Calculated properties

A neutral Pb-on-Zr antisite in a sheet of PbZrS2F2 (24-atom cell, from the pure elements) was studied in GGA-PBE (remark: doubtful: it includes the strain energy of another functional's geometry), where its formation energy E_f equals 5.82 eV.
Within GGA-PBEsol, the (11-20) surface plane of trigonal AlAsGaN [#156] (film thickness 3.6 Å) is found to have a conduction band minimum below the vacuum level of 3.26 eV.
Within CHGNet 0.3.0 (machine-learned potential), the (0 0 1) surface plane of monoclinic Ca2N3V [#15] (film thickness 11.5 Å) is found to have a surface formation energy of 0.57 J m⁻².
rhombohedral AlInO3 [#155] was studied in r²SCAN, where its K0 equals 213 GPa.
A substitutional Cl impurity at the S site (next to 3 Mo) in hexagonal MoS4Ti [#187] (1 of 16 replaced) was studied in r²SCAN+D3(BJ), where its lattice constant a equals 3.248 angstrom, its c equals 12.05 angstrom, its average bond length at the dopant site (3 nearest neighbors) equals 2.494 angstrom and its ΔV_atom/V_atom equals -0.464 %.
Within GGA-PBEsol, As substituting for Ge (site 3 of 5) in SiGe [Cm] (20% As) is found to have a lattice constant b of 3.946 angstrom, a c of 5.538 angstrom, an average bond length at the dopant site (4 nearest neighbors) of 2.430 angstrom and a ΔV_atom/V_atom of -0.261 %.
MgO [Fm-3m] was studied in DFT-LDA, where its volume equals 9.2 A^3/atom. Experimentally, it has a volume of 9.35 Å³/atom (300 K, diffraction).
monoclinic AsBiSb2Se3Te3 [#6] was studied in PET-OMat-S (machine-learned potential) (remark: doubtful: it includes the strain energy of another functional's geometry), where its enthalpy of formation equals -0.17 eV/atom.
Within r²SCAN, the (1 0 0) surface plane of anti-Ruddlesden-Popper Ca4OP2 (film thickness 9.0 Å) is found to have a conduction band minimum below the vacuum level of 1.90 eV.
orthorhombic BiFeI [#31] was studied in GGA-PBEsol, where its volume equals 23.7 A^3/atom.
cubic Hg4S3Te [#215] was studied in PBEsol+D3(BJ), where its volume equals 26.6 A^3/atom.
Within r²SCAN, neutral Zr on the Ti site in orthorhombic Ba2O6TiZr [#25] (40-atom supercell, referenced to the pure elements) is found to have a formation energy E_f of -0.88 eV.